Simulation summary

Formula; Symmetry; System; Theory; Remark; Atomic volume [Å³ per atom]; observed
Au4V; I4/mmm; (001) in-plane biaxial strain of -3%; HSE03; -; 16; -
zirconium(IV) sulfide; Pca21; -; HISS+SOC; -; 20; -
Ba2MgS3; P-3m1; -; r2SCAN; -; 27; -
AsIn3P3Sb; Amm2; -; HISS+SOC; -; 25; -
CaMg2S3; Immm; -; HSE06; -; 19; -
rock-salt yttrium mononitride; Fm-3m; uniaxial strain ε = -3% along [001]; r2SCAN; -; 14; unstrained YN (Fm-3m): volume 14.50 Å³/atom (diffraction)
titanium diantimonide; I4/mmm; -; optB88-vdW; doubtful: it relaxed to a cell whose proportions differ from the given one's by over 8%; 24; TiSb2 (I4/mcm): volume 21.42 Å³/atom (293 K, diffraction)
BaSe4W; I41/amd; (001) in-plane biaxial strain of +2%; r2SCAN; -; 38; -
La3Rb3S3SeTe2; Cm; -; PBEsol; -; 33; -
Hg2SeTe2Zn; P3m1; -; LDA; -; 29; -
AgGa4InS4Se4; P-42m; -; HSE06; -; 25; -
B2Hf4InP; P-6m2; -; MACE-MPA-0 (machine-learned potential); -; 18; -
BeHgS2; Pmn21; -; LDA; -; 18; -
NiAs-type CuSn; P63/mmc; (0001) in-plane biaxial strain of -1%; r²SCAN+SOC; -; 18; unstrained CuSn (P63/mmc): volume 19.33 Å³/atom (diffraction)
LiF; P63/mmc; -; PBEsol; -; 9; LiF (Fm-3m): volume 8.17 Å³/atom (diffraction)
In2GaAlP4; Cm; -3.6% biaxial strain in the (100) plane; LDA; -; 21; -
PtZnAg2; P4mm; -; r²SCAN+SOC; -; 16; -
SbRuO3; R3c; -; HSE06; doubtful: it relaxed to a cell whose proportions differ from the given one's by over 8%; 12; -
W5Mo4; I4/mmm; -; HSE06; -; 16; -
GaIrRuV; F-43m; P = 1.5 GPa; r2SCAN; -; 14; -
Al2AsSb; P-4m2; -0.5% uniaxial strain along [110]; PBEsol+D3(BJ); -; 25; -
AgSb2; P-3m1; -; HSE06; -; 26; -
AgInMnZn; P4mm; -; AM05; -; 16; -
nitrogen; Immm; P = 4.5 GPa; rev-vdW-DF2; -; 14; -
Pb4CdS3Se2; R3m; -; r2SCAN; -; 26; -
9R-ZnS; R3m; -; LDA; -; 19; ZnS (8-layer polytype, P63mc): volume 19.71 Å³/atom (diffraction)
Al3MnRh2; P4/mmm; (110) in-plane biaxial strain of +3%; MACE-MPA-0 (machine-learned potential); -; 14; -
La2ScInO; P4/mmm; -; OFR2; -; 23; -
CdTe3Zn2; Cmc21; -; PET-MAD-S 1.6+D3(BJ) (machine-learned potential); -; 30; -
Li2Na2SSe3Zn2; Cm; -; HSE06; -; 20; -
tetragonal yttrium niobate; -; uniaxial strain ε = +0.75% along [001]; r²SCAN+D3(BJ); -; 12; unstrained YNbO4 (C2/c): volume 12.22 Å³/atom (diffraction)
Ge2H3LiO5; P1; -; MACE-MPA-0 (machine-learned potential); -; 13; -